Simulation summary

- calcium stannate (R-3), 12 GPa: PBE+D3(BJ) average volume per atom 12.6 A^3/atom; vs experiment: CaSnO3 (R-3) at ambient pressure: volume = 13.29 Å³/atom (diffraction)
- Cu2FeGeSe4 (I-42m): GGA-PBEsol average volume per atom 21.0 A^3/atom
- YScSi2O7 (C2), biaxially strained by -1% in the (001) plane: GGA-PBE average volume per atom 12.4 A^3/atom
- TiW2NbC4 (Pmm2), 5 GPa: SevenNet-l3i5 (machine-learned potential) average volume per atom 10.5 A^3/atom
- RhCuAl4 (I422), ε_[110] = -2%, uniaxial: AM05 average volume per atom 14.7 A^3/atom
- Cs2ZnS2 (Ibam), +3% biaxial strain in the (001) plane: GGA-PBE average volume per atom 34.8 A^3/atom
- NaVO2 (C2/m): MACE-MPA-0 (machine-learned potential) average volume per atom 11.2 A^3/atom
- WCu5 (P6_322), 3 GPa: WC average volume per atom 12.1 A^3/atom
- body-centered cubic silver: GGA-PBEsol average volume per atom 16.8 A^3/atom; vs experiment: Ag (Fm-3m): volume = 16.87 Å³/atom (diffraction)
- B2 MgAu (Pm-3m), 8 GPa: MACE-MPA-0 (machine-learned potential) average volume per atom 16.5 A^3/atom; vs experiment: MgAu (Pm-3m) at ambient pressure: volume = 17.48 Å³/atom (diffraction)
- corundum-type Ti2O3 (R-3c): GGA-PBEsol average volume per atom 10.2 A^3/atom; vs experiment: volume = 10.44 Å³/atom (diffraction)
- ZrTa8AlC6 (P-6m2), biaxially strained by +0.8% in the (0001) plane: GGA-PBEsol average volume per atom 13.2 A^3/atom
- NaSb (P63/mmc), started as wurtzite: PET-OMat-S (machine-learned potential) average volume per atom 37.4 A^3/atom; vs experiment: NaSb (P21/c): volume = 29.80 Å³/atom (diffraction)
- Sr3ZrSn2O9 (Cmmm): GGA-PBEsol average volume per atom 13.7 A^3/atom
- HfWO5 (Pc): PET-MAD-S 1.6 (machine-learned potential) average volume per atom 13.6 A^3/atom
- ordered Cd0.75Hg0.25S (P3m1), ε_[11-20] = -1%, uniaxial: MACE-MPA-0+D3(BJ) (machine-learned potential) average volume per atom 25.5 A^3/atom
- Heusler TiCo2Sn (Fm-3m): GGA-PBE average volume per atom 14.1 A^3/atom; vs experiment: volume = 13.96 Å³/atom (diffraction)
- A15 Mo3Ga (Pm-3n), +1% biaxial strain in the (001) plane: PET-MAD-S 1.6 (machine-learned potential) average volume per atom 15.4 A^3/atom; vs experiment: unstrained Mo3Ga (Pm-3n): volume = 15.05 Å³/atom (35 K, diffraction)
- BAl3N4 (Pmm2): PET-MAD-S 1.6 (machine-learned potential) average volume per atom 9.2 A^3/atom
- MnFePt2 (I-4m2), ε_[001] = -1.5%, uniaxial: GGA-PBE average volume per atom 14.2 A^3/atom
- CZTSe (I-42m), ε_[001] = -3%, uniaxial: LDA average volume per atom 22.0 A^3/atom; vs experiment: unstrained Cu2ZnSnSe4 (I-42m): volume = 22.93 Å³/atom (diffraction)
- Sr2NbZrO6 (P4/mmm): GGA-PBE average volume per atom 14.0 A^3/atom
- ordered K0.5Li0.5Ta0.5Nb0.5S3 (R3): GGA-PBEsol average volume per atom 20.7 A^3/atom
- zinc metasilicate (R32): MACE-MPA-0 (machine-learned potential) average volume per atom 9.2 A^3/atom; vs experiment: ZnSiO3 (C2/c): volume = 11.05 Å³/atom (diffraction)